## Mo3Pt in P2/m
RPA@r²SCAN results
energy of formation: 0.0 eV per atom

## orthorhombic BaSrPt2Ga2Sn4 in Amm2
HSE results
bulk modulus: 68 GPa

## monoclinic AlSb3S2Se4 in Cm
LMBJ results
mean electron mass: 0.65 electron masses

## rhombohedral In4BAs4Sb in R3m
AM05 results
density of states within about 0.2 eV of the Fermi level: 0.076 states/eV per atom

## trigonal TiV2SiC4 in P3m1
RPA@r²SCAN results
energy of formation: 0.0 eV per atom

## SiSn in R-3m, +1% uniaxial strain along [0001]
MACE-MPA-0 (machine-learned potential) results
volume: 27 Å³ per atom

## orthorhombic PdNi5 in Cmmm
MACE-MPA-0 (machine-learned potential) results
volume: 12 Å³ per atom

## WGe in P4/nmm
HSE results
remark: without LO-TO splitting
top optical phonon: 238 cm⁻¹

## SnBiO2I in I4mm
HSE results
remark: doubtful: it includes the strain energy of another functional's geometry
energy of formation: -1.1 eV per atom

## tetragonal HfCd in P4/nmm
GGA-PBEsol results
elastic constant C33: 106.1 GPa
elastic constant C44: 61.29 GPa
Poisson's ratio (Hill average): 0.330
longitudinal speed of sound in a polycrystal: 3.505 km/s
transverse speed of sound in a polycrystal: 1.767 km/s
elastic Debye temperature: 215.2 K

## RbMoF6 in R-3
HSE03 results
computed band gap: 1.9 eV

## hexagonal CaAuP in P63/mmc
MACE-MPA-0 (machine-learned potential) results
volume: 21 Å³ per atom
experimental value: volume = 20.47 Å³/atom (diffraction)

## tetragonal In2BiSb in P-4m2
WC results
computed band gap: 0.0 eV

## tetragonal Ga2Se5 in I4/m
rSCAN results
remark: doubtful: it includes the strain energy of another functional's geometry
energy of formation: -0.5 eV per atom

## beta-Sn in I41/amd, ε_[100] = -1.2%, uniaxial
GGA-PBEsol results
density of states within about 0.2 eV of the Fermi level: 0.465 states/eV per atom
mean Fermi velocity: 12.83 10⁵ m/s
Drude plasma energy (mean over directions): 9.175 eV
resistivity times mean free path, ρλ (mean over directions): 8.288 10⁻¹⁶ Ω m²
uniaxial stress, positive in tension: 0.154 GPa

## rhombohedral CdHfO3 in R-3
LDA results
computed smallest direct gap: 3.296 eV

## PdAu2Cu9 in P-3m1
r²SCAN results
energy of formation: -0.1 eV per atom

## SrIrZn2 in R3m, -4.5% biaxial strain in the (0001) plane, other dimensions held
HSE results
remark: without LO-TO splitting
top optical phonon: 278 cm⁻¹

## rhombohedral KN3 in R-3m
BLYP+D3(BJ) results
hole mass (harmonic mean over directions): 1.971 m_e
elastic constant C11: 22.43 GPa
elastic constant C12: 15.27 GPa
elastic constant C13: 23.41 GPa
elastic constant C33: 61.31 GPa

## cubic MgPbF6 in Fm-3m
AFQMC results
cohesive energy: 4.008 eV/atom

## orthorhombic CdZn3Te2Se2 in Pmm2
r²SCAN results
energy of formation: -0.7 eV per atom

## cubic Ba4Cu in Pm-3m, cell parameters taken from Ba4Pt
GGA-PBEsol results
computed band gap: 0.0 eV

## trigonal AuPbBi in P3m1, cell parameters taken from AuSnBi
PET-OMat-S (machine-learned potential) results
lowest optical phonon at the zone centre (negative if imaginary): 75.87 cm⁻¹

## trigonal ScGa2AlN4 in P3m1
LDA results
remark: doubtful
mean electron mass: 0.26 electron masses